crystal & space group & experiment & functional & result \\
\hline
CSnTi$_{2}$ MAX phase & - & shear modulus 83.9 GPa, Young's modulus 207.4 GPa, Poisson's ratio 0.24 & BLYP & orientation-averaged shear modulus G 76.6 GPa; polycrystalline Young's modulus E 189 GPa; effective isotropic Poisson ratio 0.232; second-order elastic constant C$_{11}$ 229 GPa; second-order elastic constant C$_{12}$ 77.6 GPa; second-order elastic constant C$_{13}$ 56.0 GPa \\
Ba$_{2}$ClCsS$_{4}$Sn & P2$_{1}$/c & Ba2ClCsS4Sn (α, monoclinic): band gap 2.6 eV & RPBE & computed band gap E$_{g}$ 2.52 eV \\